[HSE06] FeRu₃Ga₁₂ (space group Amm2, #38), +1.2% equibiaxial strain in (001) (remark: without LO-TO splitting): highest-frequency Γ mode without LO–TO splitting = 333 cm^-1
[r2SCAN] Ba₂NaIn (space group Fm3̄m, #225) (remark: without LO-TO splitting): highest-frequency Γ mode without LO–TO splitting = 121 cm^-1
[PET-OMat-S+D3(BJ) (machine-learned potential)] RbAgSe (space group P6₃/mmc, #194) (remark: without LO-TO splitting): highest-frequency Γ mode without LO–TO splitting = 155 cm^-1
[SevenNet-l3i5 (machine-learned potential)] Ru₃Rh₂Pt (space group P3m1, #156) (remark: without LO-TO splitting): highest-frequency Γ mode without LO–TO splitting = 223 cm^-1
[r2SCAN] W₂Pt (space group I4/mcm, #140) (remark: without LO-TO splitting): highest-frequency Γ mode without LO–TO splitting = 279 cm^-1
[HSE06] MgCd₂Zn₂S₅ (space group Imm2, #44), +0.5% equibiaxial strain in (001) (remark: without LO-TO splitting): highest-frequency Γ mode without LO–TO splitting = 384 cm^-1
[PBEsol] GaAl5N5Sb (space group P3m1) (remark: without LO-TO splitting): highest-frequency Γ mode without LO–TO splitting = 829 cm^-1
[PBEsol] Ru₂Co₂Ni (space group P2/m, #10), -2% equibiaxial strain in (001) (remark: without LO-TO splitting): highest-frequency Γ mode without LO–TO splitting = 283 cm^-1
[r2SCAN] CdHgS₂ (space group P4̄m2, #115) (remark: without LO-TO splitting): highest-frequency Γ mode without LO–TO splitting = 281 cm^-1
[PET-OMat-S (machine-learned potential)] fluorite-type chromium dioxide (remark: without LO-TO splitting): highest-frequency Γ mode without LO–TO splitting = 566 cm^-1 [experimental value: CrO2 (P42/mnm): highest zone-centre phonon = 682 cm⁻¹ (polarized Raman spectroscopy)]
[r²SCAN+D3(BJ)-ATM] Mg₂CdZnO₄ (space group Cm, #8), +1% equibiaxial strain in (001) (remark: without LO-TO splitting): highest-frequency Γ mode without LO–TO splitting = 568 cm^-1
[PET-MAD-S 1.6 (machine-learned potential)] Ga₃PN₂ (space group Cmc2₁, #36) (remark: without LO-TO splitting): highest-frequency Γ mode without LO–TO splitting = 613 cm^-1
[rev-vdW-DF2] tantalum disulfide (space group R3̄m, #166), sheared by +6.75% between the [112̄0] and [11̄00] axes (remark: without LO-TO splitting): highest-frequency Γ mode without LO–TO splitting = 374 cm^-1 [experimental value: unstrained TaS2 (2H, P63/mmc): highest zone-centre phonon = 404 cm⁻¹ (single crystal, 300 K, Raman spectroscopy)]
[HSE06] ZrAuCuSn (space group F4̄3m, #216) (remark: without LO-TO splitting): highest-frequency Γ mode without LO–TO splitting = 141 cm^-1
[r2SCAN] In₃AlN₄ (space group Pm, #6) (remark: without LO-TO splitting): highest-frequency Γ mode without LO–TO splitting = 675 cm^-1
[GAM] Sr₄BiTe₂Br (space group I4/mmm, #139) (remark: without LO-TO splitting): highest-frequency Γ mode without LO–TO splitting = 112 cm^-1
[r2SCAN] MgMnC₂O₆ (space group R3̄, #148), -1.5% equibiaxial strain in (101̄0) (remark: without LO-TO splitting): highest-frequency Γ mode without LO–TO splitting = 1454 cm^-1
[PET-OMat-S (machine-learned potential)] Ta₆Mn₄CoPd (space group I4/mmm, #139) (remark: without LO-TO splitting): highest-frequency Γ mode without LO–TO splitting = 283 cm^-1
[HSE06] MgPb5SSe5 (space group P2/m), +1.5% biaxial strain in the (001) plane (remark: without LO-TO splitting): highest-frequency Γ mode without LO–TO splitting = 205 cm^-1
[PBEsol] Li₂MgI₄ (space group Cmmm, #65) (remark: doubtful: two programs disagree under PBEsol; without LO-TO splitting): highest-frequency Γ mode without LO–TO splitting = 298 cm^-1
[r2SCAN] emplectite CuBiS₂ (remark: without LO-TO splitting): highest-frequency Γ mode without LO–TO splitting = 321 cm^-1
[r2SCAN] LiCl2 (space group P-1) (remark: doubtful; without LO-TO splitting): highest-frequency Γ mode without LO–TO splitting = 490 cm^-1
[r2SCAN] V₅Pt (space group Cmmm, #65), in the unit cell of V₅Ni (remark: without LO-TO splitting): highest-frequency Γ mode without LO–TO splitting = 328 cm^-1
[MACE-MPA-0 (machine-learned potential)] L12 MnPt₃ (space group Pm3̄m, #221), +2% equibiaxial strain in (111) (remark: without LO-TO splitting): highest-frequency Γ mode without LO–TO splitting = 188 cm^-1